First-principles data

1. MgCdPb2N4 (magnesium cadmium lead nitride) (I-4, tetragonal): HSE average volume per atom 15.8 Å³/atom
2. La2Rh4Zn5In intermetallic (Cmmm, orthorhombic): HSEsol theoretical bandgap energy 0.00 eV
3. Cs2HgI (cesium mercury iodide) (Cmcm, orthorhombic): r²SCAN average volume per atom 56.6 Å³/atom
4. MnPtO3 (manganese platinum oxide) (R-3, rhombohedral): GGA-PBEsol (remark: doubtful) hole conductivity effective mass (directional harmonic mean) 1.662 mₑ
5. rutile MgF2: PET-MAD-S 1.6 (machine-learned potential) average volume per atom 10.8 Å³/atom [expt.: volume 10.88 Å³/atom (diffraction)]
6. RbICl2 (R-3m): GGA-PBEsol ω_max(Γ) of the simulation cell 263.6 cm⁻¹
7. VMo intermetallic (Imma, orthorhombic): r2SCAN+SOC average volume per atom 14.4 Å³/atom
8. Li2YAlSeS3 (Pm, monoclinic): r²SCAN (remark: without LO-TO splitting) highest Γ-point phonon frequency 376 cm⁻¹
9. Pd5Zn2Cu intermetallic (I4/mmm, tetragonal): BEEF-vdW (remark: doubtful) DOS within ~0.2 eV of E_F 0.338 states/eV per atom
10. InAl2P2As (Cm): DFT-LDA E_form -0.45 eV atom⁻¹
11. LuSi (lutetium silicide) (Cmcm, orthorhombic): HSE E_form -0.86 eV atom⁻¹
12. SrAlGaGe2O8 (P3, trigonal): r²SCAN crystallographic density D_x 3.925 g/cm3, mean distance to the closest neighbouring atom 1.800 Å, lattice parameter a 5.346 Å, unit-cell edge length c 7.822 Å, mean nearest-neighbour (NN) distance of aluminum for a coordination number of 4 1.757 Å, mean nearest-neighbour (NN) distance of gallium for a coordination number of 4 1.826 Å
13. SiC3 (P31m, trigonal): DFT-LDA theoretical bandgap energy 1.49 eV
14. Cs2AsBr5 (I4mm, tetragonal): GGA-PBEsol elastic stiffness constant C33 16.37 GPa, elastic stiffness constant C44 7.52 GPa, Poisson's ratio (Hill) 0.262, v_L (polycrystal) 2.092 km s⁻¹, aggregate shear-wave velocity V_S 1.188 km s⁻¹, Θ_D (elastic) 116.6 K
15. InGa2P3 (indium gallium phosphide) (P3m1, trigonal), (0001)-plane biaxial strain: -0.8%: HSE theoretical bandgap energy 1.92 eV
16. Pd4CuAuSn4 (C2/m): HSE theoretical bandgap energy 0.00 eV
17. CaMg2Pt3 (P4/mmm), on the lattice of CaMg2Au3: r2SCAN+SOC DOS within ~0.2 eV of E_F 0.388 states/eV per atom
18. CoGe2 (cobalt germanide) (I4/mcm, tetragonal): GGA-PBEsol c-axis resistivity scaling figure of merit (ρ_0λ) 16.39 10⁻¹⁶ Ω m²
19. YZrSnC (yttrium zirconium tin carbide) (P-6m2, hexagonal), at the lattice parameters of ScZrSnC: GGA-PBEsol electron-phonon resistivity at 300 K 16.5 micro-ohm cm
20. NaAgAl2S4 (sodium silver aluminum sulfide) (I-4, tetragonal), (001)-plane biaxial strain: -2%: HSE lattice strain Δd/d_0 of the (001) planes 3.237 %
21. TiW2Mo2C5 (titanium tungsten molybdenum carbide) (P3m1, trigonal): DFT-LDA theoretical bandgap energy 0.00 eV
22. LiCuInAlTe2S2 (P1, triclinic): GGA-PBEsol theoretical bandgap energy 1.15 eV
23. InAl3P3Sb (P3m1): HSE (remark: without LO-TO splitting) highest Γ-point phonon frequency 456 cm⁻¹
24. WMn2Pt intermetallic (P4/mmm, tetragonal): PET-OMat-S (machine-learned potential) (remark: without LO-TO splitting) highest Γ-point phonon frequency 240 cm⁻¹